monoclinic Au2Ag3Pd3In2 (space group Pm) by GGA-PBEsol -> E_form -0.09 eV per atom
(0 1 0) orthorhombic IrIn2 surface (space group Fddd), 5.0 Å slab by GGA-PBE -> mean distance to the closest neighbouring atom 2.676 Å, film thickness t from the outermost nuclear positions 4.266 Å, shortest nearest-neighbor distance 2.622 Å
hcp Zn (space group P63/mmc) by GGA-PBEsol -> density of states within about 0.4 eV of the Fermi energy 0.228 states/eV per atom
tetragonal Si3C (space group P-4m2) by r2SCAN meta-GGA -> cell parameter a 3.427 Å, cell length c 4.999 Å
beta-InSe (space group P63/mmc) by rev-vdW-DF2 -> calculated band gap 0.27 eV; vs measured: band gap 1.27 eV (300 K, optical absorption)
(11-20) rhombohedral Hg5Se2Te3 surface (space group R3m), 4.5 Å slab by PET-OMAD-S (machine-learned potential) -> surface energy γ 0.13 J m⁻²
rhombohedral ZnCdGeSiO6 (space group R3) by SevenNet-0 (machine-learned potential) -> E_form -1.79 eV per atom
Al3Ga3As4Sb2 (space group Cm), (010) surface, 18.8 Å film by r2SCAN meta-GGA -> mean distance to the closest neighbouring atom 2.484 Å, film thickness t from the outermost nuclear positions 16.97 Å, shortest nearest-neighbor distance 2.443 Å
tetragonal EuVSe4 (space group I41/amd) by GGA-PBEsol (remark: doubtful) -> density of states within about 0.4 eV of the Fermi energy 0.837 states/eV per atom, degree of spin polarisation around E_F 81.54 %
(0 1 0) monoclinic Co4SiGe3 surface (space group Cm), 5.5 Å slab by r2SCAN meta-GGA -> vacuum work function 4.82 eV
zinc-blende MgSe (space group F-43m), (110) surface, 4.2 Å film by HSE06@PBE -> calculated band gap 4.05 eV; vs measured: bulk MgSe (zinc blende, F-43m): band gap 4.05 eV (300 K)
NiAs-type ZrTe (space group P63/mmc), Hf-on-Zr substitution, 1-in-18 replacement by GGA-PBEsol -> substitutional energy 0.52 eV
hexagonal VSnH (space group P-6m2) by MACE-MPA-0 (machine-learned potential) (remark: doubtful: it relaxed to a cell whose proportions differ from the given one's by over 8%) -> C44 54.43 GPa, Poisson's ratio (Voigt–Reuss–Hill average) 0.286, v_L (polycrystal) 4.957 km s⁻¹, isotropic aggregate V_S 2.711 km s⁻¹, θ_D from elastic constants 383.2 K
trigonal Cd4Hg2Se5S (space group P3m1) by GGA-PBEsol -> volume 27.8 Å3/atom
AlN, neutral vacant Al site, biaxially strained by -0.5% in the (0001) plane, cell of 36 atoms by GGA-PBEsol -> M_tot per cell 3 μ_B, highest spin moment of any atom 0.422 μ_B
trigonal Sn3S5Se (space group P3m1), Te-on-S substitution (site 1 of 5), 1-in-20 replacement by PBE+D3(BJ) -> cell parameter a 3.715 Å, cell length c 17.77 Å, mean dopant–neighbour distance over the 3 closest atoms 2.865 Å, ΔV/V (per-atom volumes) 1.906 %
B3 MgO by PBE+D3(BJ) -> calculated width of the largest electronic gap close to E_F 3.695 eV, calculated energy separation between the highest filled and lowest empty states 3.695 eV; vs measured: MgO (Fm-3m): band gap 7.7 eV (direct, optical)
FeSb (space group P63/mmc), (11-20) surface, 8.0 Å film by GGA-PBEsol -> vacuum work function 4.54 eV
tetragonal K2PdBr4 (space group P4/mmm) by GGA-PBE -> E_form -1.27 eV per atom; vs measured: formation enthalpy -908.8 kJ/mol
monoclinic WMoSe2Te2 (space group Cm), sheet, 2L by vdW-DF-C09 -> electron affinity χ 3.93 eV
B27 TiSi by BLYP -> density of states within about 0.2 eV of the Fermi energy 0.322 states/eV per atom
AlSb (space group F-43m), (110) surface, 4.4 Å film by GGA-PBE -> electron affinity χ 3.51 eV; vs measured: electron affinity 3.65 eV (single crystal, (110) face, photoelectric threshold minus gap)
C15 HfZn2 (space group Fd-3m), Mo-on-Hf substitution, 1-in-8 replacement by r2SCAN meta-GGA -> density of states within about 0.4 eV of the Fermi energy 0.808 states/eV per atom
TiO2 (space group P6222), (11-20) surface, 9.5 Å film by r2SCAN+D3(BJ)-ATM (remark: doubtful: it includes the strain energy of another functional's geometry) -> surface energy γ 0.73 J m⁻²; vs measured: TiO2 (rutile, P42/mnm): mean surface energy 2.2 J/m² (surface enthalpy)